{"compound": "hafnium(III) nitride (HfN)", "space_group": "P63/mmc, No. 194", "system": "started as P63/mmc", "method": "PET-OMAD-S (machine-learned potential)", "ΔEf [eV atom⁻¹]": -1.9, "expt.": "HfN (Fm-3m): formation enthalpy -369.3 kJ/mol, or -1.914 eV/atom (298 K)"}
{"compound": "Al1 O3 Ru1", "space_group": "Pm-3m, No. 221", "method": "DFT-r2SCAN", "remark": "not the ground state", "volume per atom [Å³ per atom]": 10}
{"compound": "Ag3 Cu2 Pd1 Sn2", "space_group": "Pm, No. 6", "system": "-0.5% biaxial strain in the (100) plane", "method": "PET-MAD-S 1.6 (machine-learned potential)", "volume per atom [Å³ per atom]": 17}
{"compound": "C5 Si4 Sn1", "space_group": "P3m1, No. 156", "system": "+4.5% uniaxial strain along [11-20]", "method": "DFT-PBEsol", "hole conductivity effective mass (directional harmonic mean) [m₀]": 0.588, "E_strain [meV per atom]": 25.49, "stress along the uniaxial loading direction (positive for tension) [GPa]": 15.47}
{"compound": "Au2 Cd1 Ge1 Pt2", "space_group": "P-6m2, No. 187", "method": "DFT-PBE", "volume per atom [Å³ per atom]": 17}
{"compound": "MgZnO2", "space_group": "R3m", "system": "-2.25% biaxial strain in the (10-10) plane, other dimensions held", "method": "DFT-PBEsol", "average nearest-neighbor distance [Å]": 1.940, "minimum first-shell coordination distance d_min of Mg [Å]": 1.935, "distance from Mg to its farthest first-shell neighbor [Å]": 1.944}
{"compound": "Co4 Fe2 Mn1 Ni5", "space_group": "Pmm2, No. 25", "system": "+1.6% biaxial strain in the (001) plane", "method": "MEAM (force field)", "E_strain [meV per atom]": 4.231, "average in-plane stress (σxx + σyy)/2 (tensile > 0) [GPa]": 3.660}
{"compound": "matlockite-type BaFBr", "space_group": "P4/nmm, No. 129", "system": "-1.2% uniaxial strain along [110]", "method": "DFT-PBEsol", "cell length a [Å]": 4.429, "unit cell dimension c [Å]": 7.436, "theoretical density [g/cm³]": 5.378, "average nearest-neighbor distance [Å]": 2.869, "minimum first-shell coordination distance d_min of F [Å]": 2.637, "distance from F to its farthest first-shell neighbor [Å]": 2.637, "expt.": "unstrained BaFBr (P4/nmm): a = 4.508 Å; unstrained BaFBr (tetragonal, P4/nmm): density 4.96 g/cm³"}